Compound & Symmetry & Case & lab value & Functional & Remark & Result \\
\hline
NiAgAs & F$\bar{4}$3m, No. 216 & - & - & HSE12 & - & electronic density of states near the Fermi level (within about 0.2 eV) 0.382 states/eV per atom; mean Fermi speed 10.09 10⁵ m/s \\
MoF6 & P-31m & at 0.5 GPa & - & HSE06+D3 & - & calculated electronic band gap 6.01 eV \\
MgZnGe & P6$_3$/mmc, No. 194 & - & - & hybrid DFT (HSE06) & - & volume per atom 19.0 Å^3/atom \\
rock-salt cadmium(II) selenide & - & [110], [001] shear strain component = +5.4% & - & rSCAN & doubtful: the average over energy may be far from the value at the Fermi level itself, and can even change the other way & electronic density of states near the Fermi level (within about 0.2 eV) 0.146 states/eV per atom \\
alpha-TiPt & - & - & a = 4.59 Å (powder, X-ray diffraction, on the paper's own axes) & DFT (r2SCAN) & - & lattice parameter a 4.606 Å; length of lattice vector b 2.763 Å; lattice constant c 4.856 Å; mass per unit volume 13.06 g cm⁻³; average nearest-neighbour interatomic distance 2.741 Å; shortest center-to-vertex distance in the Pt coordination polyhedron 2.741 Å \\
Mg$_3$Cd$_2$ZnTe$_6$ & P$\bar{4}$m2, No. 115 & - & - & PET-OMAD-S (machine-learned potential) & - & lowest zone-center optical phonon frequency (negative if imaginary) 25.49 cm-1 \\
Ga$_3$B$_2$SbN$_3$As$_3$ & P31m, No. 157 & - & - & LAK & - & electronic density of states near the Fermi level (within about 0.4 eV) 0.209 states/eV per atom \\
C$_2$H$_8$ClN & C2/m, No. 12 & - & - & r2SCAN+D4 & - & CBM effective mass 1.02 m_e \\
NbPdAg & I4mm, No. 107 & same cell size and shape as ZrPdAg & - & DFT (r2SCAN) & - & mean Fermi speed 1.660 10⁵ m/s; elastic stiffness coefficient c$_{11}$ 114.8 GPa; elastic stiffness coefficient c$_{12}$ 138.1 GPa; elastic stiffness coefficient c$_{13}$ 84.45 GPa; elastic stiffness coefficient c$_{33}$ 186.8 GPa; elastic stiffness coefficient c$_{44}$ 42.48 GPa \\
HfFeAuSi$_2$ & I$\bar{4}$m2, No. 119 & - & - & DFT-LDA & - & volume per atom 14.5 Å^3/atom \\
VFeNi$_2$ & P4/mmm, No. 123 & - & - & LDA (VWN) & doubtful & electronic density of states near the Fermi level (within about 0.2 eV) 0.867 states/eV per atom; mean Fermi speed 1.845 10⁵ m/s; DOS spin polarization near E$_F$ -73.15 %; maximum local spin moment 1.166 μ_B \\
Cd$_3$GeS$_3$Te & Amm2, No. 38 & - & - & DFT (r2SCAN) & - & volume per atom 26.4 Å^3/atom \\
MnV$_2$S$_2$Se$_2$ & C2/m, No. 12 & UUD spin structure & - & DFT (PBEsol) & - & average nearest-neighbour interatomic distance 2.380 Å \\
oxygen & I4/mmm, No. 139 & at 6 GPa & - & rev-vdW-DF2 & - & volume per atom 9.3 Å^3/atom \\
UPt2In & I4/mmm & +2% biaxial strain in the (001) plane & - & LDA (VWN) & - & electronic density of states near the Fermi level (within about 0.4 eV) 1.829 states/eV per atom; maximum local spin moment 1.366 μ_B \\
CaAu$_2$Se$_2$ & P$\bar{3}$m1, No. 164 & - & - & r2SCAN+D3(BJ) & doubtful: it includes the strain energy of another functional's geometry & heat of formation -0.73 eV/atom \\